Calculated properties

Within BEEF-vdW, the (110) surface of MoRuAl (No. 107) (slab thickness = 6.2 Å) is found to have a theoretical band gap of 0.00 eV. Y3BiMo4N12 (No. 5) was studied in GGA-PBEsol, where its theoretical band gap equals 1.58 eV. The (110) surface of TaCoAl2 (No. 123) (slab thickness = 8.0 Å) was studied in GGA-PBEsol, where its theoretical band gap equals 0.00 eV. MgY2Zn2Cd2 (No. 12) was studied in r²SCAN, where its theoretical band gap equals 0.00 eV. NaAg3ZrSe2S2 (Cmm2) was studied in r2SCAN+rVV10, where its theoretical band gap equals 1.57 eV. The (110) surface of Sc2ZnGa (No. 225) (slab thickness = 9.3 Å) was studied in HISS, where its theoretical band gap equals 0.00 eV. Within GGA-PBEsol, the (001) surface of InAs (No. 136) (slab thickness = 8.6 Å) is found to have a theoretical band gap of 0.74 eV. As measured, bulk InAs (F-43m) has a band gap of 0.35 eV (bulk). A (110) slab of MgAg2Cu (thickness ~11 Å, Au replacing the outermost Ag atoms) was studied in HSE, where its theoretical band gap equals 0.00 eV. The (100) surface of Zr8Au (No. 139) (slab thickness = 4.8 Å) was studied in GGA-PBEsol, where its theoretical band gap equals 0.00 eV. Within LDA, a 2D sheet of rhombohedral CrCl3 (No. 148) (2 monolayers) is found to have a theoretical band gap of 1.46 eV. Experiment gives CrCl3 (2D monolayer of edge-sharing CrCl6 octahedra, R-3) a band gap of 2.68 eV (monolayer, film, 4.3 K, scanning tunnelling spectroscopy). Within HISS, HfNb2Ga2 (No. 127) is found to have a theoretical band gap of 0.00 eV. The (110) surface of Si2CGe (No. 42) (slab thickness = 6.5 Å) was studied in HSE, where its theoretical band gap equals 0.58 eV. Within r2SCAN+D3(BJ), the (11-20) surface of Cs2Y2S3Te (P3m1) (6.2 Å film) is found to have a theoretical band gap of 1.90 eV. Within HSE, the (11-20) surface of WMo2AlN4 (No. 156) (slab thickness = 4.4 Å) (remark: doubtful: a missing or small moment may come from starting with too little spin, or none) is found to have a theoretical band gap of 0.00 eV. Within vdW-DF-C09, Pt2Cu3 (No. 84) is found to have a theoretical band gap of 0.00 eV. Within r2SCAN+SOC, the (110) surface of Pd5Ag3 (No. 69) (slab thickness = 11.4 Å) is found to have a theoretical band gap of 0.00 eV. The (010) surface of Sc6Au5Ga (No. 65) (slab thickness = 14.3 Å) was studied in HISS, where its theoretical band gap equals 0.00 eV. Within HSE, MnNiSe2S2 (No. 8) (remark: doubtful) is found to have a theoretical band gap of 0.00 eV. Al3In2P3Sb2 (No. 44) was studied in GW (G0W0 from r2SCAN), where its theoretical band gap equals 1.65 eV. Within HSE, the (110) surface of TaCoCuAl (No. 216) (slab thickness = 10.5 Å) is found to have a theoretical band gap of 0.00 eV. Within HSE, Pb2TiSnO6 (No. 25) is found to have a theoretical band gap of 3.39 eV. Sr4Mg4Ga3Sn (No. 6) was studied in HSE, where its theoretical band gap equals 0.00 eV. Within HSEsol, a (100) slab of CoCu2Al4 (around 12 Å in thickness, indices relative to the ordered structure's axes, outermost Al exchanged for Mg) is found to have a theoretical band gap of 0.00 eV. Within HSEsol, the (001) surface of WRh3 (No. 59) (slab thickness = 9.5 Å) is found to have a theoretical band gap of 0.00 eV.